- K2GeAs2 (Ibam): QSGW with the vertex E_g (QSGW with vertex corrections) 2.12 eV, lowest direct QP bandgap (QSGW incl. vertex correction) 2.27 eV
- cadmium zinc sulfide (CdZnS2) (P-4m2, tetragonal): QSGW with the vertex E_g (QSGW with vertex corrections) 3.04 eV, lowest direct QP bandgap (QSGW incl. vertex correction) 3.04 eV
- GaO (Imm2): QSGW with the vertex E_g (QSGW with vertex corrections) 4.08 eV, lowest direct QP bandgap (QSGW incl. vertex correction) 4.13 eV
- bismuth scandium sulfide (Bi3ScS6) (R-3, rhombohedral): QSGW with the vertex E_g (QSGW with vertex corrections) 2.42 eV, lowest direct QP bandgap (QSGW incl. vertex correction) 2.45 eV
- In2SbP (I-42d, tetragonal): QSGW with the vertex E_g (QSGW with vertex corrections) 0.71 eV, lowest direct QP bandgap (QSGW incl. vertex correction) 0.71 eV
- spinel ZnIn2O4 (Fd-3m): QSGW with the vertex E_g (QSGW with vertex corrections) 4.20 eV, lowest direct QP bandgap (QSGW incl. vertex correction) 4.23 eV
- defect chalcopyrite Ga2CdTe4 (I-4, tetragonal): QSGW with the vertex E_g (QSGW with vertex corrections) 2.38 eV, lowest direct QP bandgap (QSGW incl. vertex correction) 2.38 eV
- GaCsS2-mC16: QSGW with the vertex E_g (QSGW with vertex corrections) 5.49 eV, lowest direct QP bandgap (QSGW incl. vertex correction) 5.51 eV
- chalcopyrite AlAgS2: QSGW with the vertex E_g (QSGW with vertex corrections) 3.71 eV, lowest direct QP bandgap (QSGW incl. vertex correction) 3.71 eV [experimental value: band gap 3.13 eV (single crystal, room-temperature gap)]
- SbB3O6 (C2, monoclinic): QSGW with the vertex E_g (QSGW with vertex corrections) 7.27 eV, lowest direct QP bandgap (QSGW incl. vertex correction) 7.84 eV
- perovskite WLaN3: QSGW with the vertex E_g (QSGW with vertex corrections) 2.01 eV, lowest direct QP bandgap (QSGW incl. vertex correction) 2.20 eV [experimental value: band gap 1.2 eV (powder), smallest direct gap 2.2 eV (powder)]
- barium sulfide (BaS2) (C2/c, monoclinic): QSGW with the vertex E_g (QSGW with vertex corrections) 3.75 eV, lowest direct QP bandgap (QSGW incl. vertex correction) 3.76 eV [experimental value: BaS2 (C2/c): optical gap 2.7 eV (give or take 0.1, taken as an indirect gap, at room temperature, from a Tauc plot of transmittance, on a polycrystalline film)]
- Mg3TeSe2 (P-3m1, trigonal): QSGW with the vertex E_g (QSGW with vertex corrections) 1.89 eV, lowest direct QP bandgap (QSGW incl. vertex correction) 2.79 eV
- ferroelectric TaLiO3: QSGW with the vertex E_g (QSGW with vertex corrections) 6.61 eV, lowest direct QP bandgap (QSGW incl. vertex correction) 6.65 eV [experimental value: band gap 4.7 eV, smallest direct gap 4.9 eV (298 K)]
- spinel ZnGa2O4 (Fd-3m): QSGW with the vertex E_g (QSGW with vertex corrections) 5.96 eV, lowest direct QP bandgap (QSGW incl. vertex correction) 6.17 eV
- strontium zinc chloride (SrZnCl4) (I41/a, tetragonal): QSGW with the vertex E_g (QSGW with vertex corrections) 8.09 eV, lowest direct QP bandgap (QSGW incl. vertex correction) 8.09 eV
- chalcopyrite CdSnP2 (I-42d): QSGW with the vertex E_g (QSGW with vertex corrections) 1.20 eV, lowest direct QP bandgap (QSGW incl. vertex correction) 1.20 eV [experimental value: band gap 1.17 eV, band gap 1.16 eV (300 K, reflectance spectra)]
- ZnMgSeS (P3m1, trigonal): QSGW with the vertex E_g (QSGW with vertex corrections) 3.76 eV, lowest direct QP bandgap (QSGW incl. vertex correction) 3.76 eV
- moissanite-6H (SiC): QSGW with the vertex E_g (QSGW with vertex corrections) 3.47 eV, lowest direct QP bandgap (QSGW incl. vertex correction) 4.66 eV [experimental value: band gap 2.9 eV (6H, 300 K, indirect); SiC (cubic, F-43m): smallest direct gap 6.0 eV (300 K)]
- SbSe2 (C2/m): QSGW with the vertex E_g (QSGW with vertex corrections) 0.95 eV, lowest direct QP bandgap (QSGW incl. vertex correction) 1.00 eV
- Sn2GeSi (I-42d): QSGW with the vertex E_g (QSGW with vertex corrections) 0.59 eV, lowest direct QP bandgap (QSGW incl. vertex correction) 0.59 eV
- α-SrSiO3 (C2/c): QSGW with the vertex E_g (QSGW with vertex corrections) 9.23 eV, lowest direct QP bandgap (QSGW incl. vertex correction) 9.29 eV
- AlZnON (Pmc21, orthorhombic): QSGW with the vertex E_g (QSGW with vertex corrections) 4.58 eV, lowest direct QP bandgap (QSGW incl. vertex correction) 5.02 eV
- indium titanium oxide (In2Ti2O7) (Fd-3m, cubic): QSGW with the vertex E_g (QSGW with vertex corrections) 3.03 eV, lowest direct QP bandgap (QSGW incl. vertex correction) 3.31 eV
- wurtsalt ZrZnN2: QSGW with the vertex E_g (QSGW with vertex corrections) 3.47 eV, lowest direct QP bandgap (QSGW incl. vertex correction) 4.16 eV
- Na3OBr (Pm-3m): QSGW with the vertex E_g (QSGW with vertex corrections) 5.59 eV, lowest direct QP bandgap (QSGW incl. vertex correction) 5.59 eV
- AgZnGaSe3 (Cm): QSGW with the vertex E_g (QSGW with vertex corrections) 1.57 eV, lowest direct QP bandgap (QSGW incl. vertex correction) 1.61 eV
- dehydroxylated pyrophyllite (Al2Si4O11): QSGW with the vertex E_g (QSGW with vertex corrections) 9.12 eV, lowest direct QP bandgap (QSGW incl. vertex correction) 9.12 eV
- In2BaTe2S2 (Cccm, orthorhombic): QSGW with the vertex E_g (QSGW with vertex corrections) 3.22 eV, lowest direct QP bandgap (QSGW incl. vertex correction) 3.41 eV
- mercury telluride (HgTe) (P3221, trigonal): QSGW with the vertex E_g (QSGW with vertex corrections) 0.95 eV, lowest direct QP bandgap (QSGW incl. vertex correction) 1.20 eV [experimental value: HgTe (phase not stated): band gap 0.0 eV (zero-gap material); HgTe (zincblende, F-43m): band gap 0.0 eV (298 K, zero-gap, direct)]
- yttrium gallium selenide (YGaSe3) (Cmc21, orthorhombic): QSGW with the vertex E_g (QSGW with vertex corrections) 2.81 eV, lowest direct QP bandgap (QSGW incl. vertex correction) 2.81 eV
- Hg3SeS2 (C2, monoclinic): QSGW with the vertex E_g (QSGW with vertex corrections) 2.07 eV, lowest direct QP bandgap (QSGW incl. vertex correction) 2.07 eV